Computed values

According to PET-OMAD-S (machine-learned potential), MgPbSSe in R3m has a C44 of 39.47 GPa, a VRH Poisson's ratio of 0.276, a longitudinal sound velocity vl (polycrystalline) of 4.008 km/s, an aggregate shear-wave velocity VS of 2.231 km/s and a θD from the mean sound velocity of 260.7 K.

At the GGA-PBE level, fluorite-type PtIn2 (+2% isotropic strain within the (001) plane) shows a density of states within about 0.2 eV of the Fermi energy of 0.407 states/eV per atom, a Fermi velocity averaged over the Fermi surface of 10.75 10⁵ m/s, an E_strained − E_unstrained of 6.351 meV per atom and a ⟨σ∥⟩ (tension positive) of 2.250 GPa.

At the GGA-PBE level, RuCo2Ni2Si10 in R-3m (-1% isotropic strain within the (0001) plane) shows a lattice strain perpendicular to the (0001) planes of 0.597 %.

According to LDA, Zn5S4Te in I-4m2 (-3% isotropic strain within the (001) plane) has a lattice strain perpendicular to the (001) planes of 3.651 %.

According to LDA, Bi3Te2Se in P3m1 has a computed minimum vertical band gap of 0.250 eV.

At the GGA-PBEsol level, MgZnGe2O6 in Cm shows a ρ of 5.001 g/cm³, an avg. NN distance rNN of 1.808 Å, a lattice constant a of 12.74 Å, a unit-cell edge length b of 3.038 Å, a lattice parameter c of 5.800 Å and a lattice parameter β (conventional cell) of 101.8 deg.

According to GGA-PBE, KO4Cl in F-43m has an average volume per atom of 18.5 A^3/atom. When KO4Cl (F-43m) is measured, the volume is 17.37 Å³/atom (diffraction).

At the PET-OMAD-S (machine-learned potential) level, Sr2H2ClBr in P4mm (under 4 GPa) (remark: without LO-TO splitting) shows a top zone-centre optical mode of 1009 1/cm.

At the HSE level, Hf4Se3S5 in P3m1 shows a computed band gap of 1.34 eV.

At the Stillinger-Weber (force field) level, HgZn7Te8 in Pm (+3% biaxial strain in the (010) plane) shows an E_strained − E_unstrained of 12.94 meV per atom and a ⟨σ∥⟩ (tension positive) of 2.368 GPa.

At the optB86b-vdW level, VPt3Se8 in P-3m1 (+1% uniaxial deformation along [1-100]) shows a density of states within about 0.4 eV of the Fermi energy of 0.390 states/eV per atom, a spin polarization ratio near the Fermi energy of 41.52 % and a largest local magnetic moment (spin contribution) of 1.618 μB.

According to GGA-PBE, Cd2MnZnSe4 in Cm has a net spin moment of 0.62 μ_B/atom.

At the HSE06@PBE level, wurtzite BeO in P63mc (+3% uniaxial deformation along [0001]) shows a computed minimum vertical band gap of 9.178 eV. Experimentally, unstrained BeO (wurtzite, P63mc) has a band gap of 10.6 eV.

According to SevenNet-0 (machine-learned potential), WNbSi2 in Pmc21 (remark: without LO-TO splitting) has a top zone-centre optical mode of 373 1/cm.

At the GGA-PBEsol level, Fe4N in Pm-3m (spins ferromagnetic) shows a lattice constant a of 3.700 Å, a ρ of 7.781 g/cm³ and an avg. NN distance rNN of 2.003 Å. Experimentally, Fe4N (Pm-3m) has a = 3.795 Å. Experimentally, Fe4N (roaldite, γ', Pm-3m) has a density of 7.21 g/cm³.

At the TPSS level, HfNbTi2O8 in Cmmm (remark: doubtful) shows a density of states within about 0.4 eV of the Fermi energy of 0.318 states/eV per atom and a spin polarization ratio near the Fermi energy of 52.07 %.